DFT results

crystal, symmetry, case, theory, remark, calculated bandgap energy [eV], experiment
cadmium(II) fluoride (CdF2), -, "nanosheet, 2L, parallel, top-layer F over bottom-layer Cd", PBE+D3(BJ), -, 3.45, -
rhombohedral VHfTaC2, "R3m, no. 160", -, DFT-PBE, -, 0.00, -
cadmium thiogallate (CdGa2S4), -, -, HSE06@PBE, -, 3.06, "band gap = 3.44 eV (single crystal, photoelectric measurements)"
tetragonal bismuthyl chloride (BiOCl), "P4/nmm, no. 129", -, GW (G₀W₀@PBE), -, 3.60, band gap = 3.19 eV (indirect)
tetragonal ThGeTe, "I4/mmm, no. 139", -, DFT-PBEsol, -, 0.00, -
orthorhombic palladium monogermanide, -, -, DFT (LDA), -, 0.00, -
cubic barium tin oxide, -, -, HSE03, -, 2.37, band gap = 3.1 eV (perovskite)
tetragonal Al2Cu2AgNi, "P4mm, no. 99", 1:1 superlattice, SCAN, -, 0.00, -
hexagonal OsRu, "P-6m2, no. 187", 1:1 superlattice, DFT-r2SCAN, -, 0.00, -
monoclinic K4Cl2IBr, "P2/m, no. 10", 1:1 superlattice, DFT (LDA), -, 3.84, -
orthorhombic PtMnSe2, "Pmma, no. 51", -, DFT-HSE06, -, 0.00, -
monoclinic ZrHfGeSiO8, "P2, no. 3", 2:2 superlattice, HSE06@PBE, -, 6.31, -
hexagonal tungsten sulfide selenide (WSeS), "P-6m2, no. 187", 2:2 superlattice, GW (G₀W₀@LDA), -, 1.23, "WSeS (P3m1): optical gap = 1.9 eV (film, 1 layer, 0 K, photoluminescence)"
SnSb2Te4, -, "nanosheet, 2L, θ = 180°, Te atop Sb", HSE06@PBE, -, 0.59, -
monoclinic Cd2MgCaCl8, "P2/m, no. 10", 1:1 superlattice, PBE0, -, 5.83, -
monoclinic TiHfBC, "Pc, no. 7", 2:2 superlattice, DFT-PBE, -, 0.00, -
ZrSSe, -, sheet, HSEsol, -, 1.27, -
Au3CuSn4, P2/m, -, r2SCAN+rVV10, -, 0.00, -
WSTe, -, "nanosheet, two monolayers stacked with a 180° twist, sulfur over hollow sites", optB86b-vdW, doubtful: the gap is so narrow that the bands may be crossed or inverted, 0.10, -
rhombohedral ditungsten nitride (W2N), "R-3m, no. 166", -, r2SCAN+rVV10, -, 0.00, -
trigonal SnZrSe4, "P3m1, no. 156", -, RPBE, -, 0.37, -
Sr2TiSnO6, P4/mmm, -, DFT-HSE06, -, 3.44, -
orthorhombic SnGeSeTe, "Pmc2_1, no. 26", -, DFT-r2SCAN, -, 0.55, -
SnSSe, -, nanosheet, r2SCAN+D3(BJ), -, 1.32, -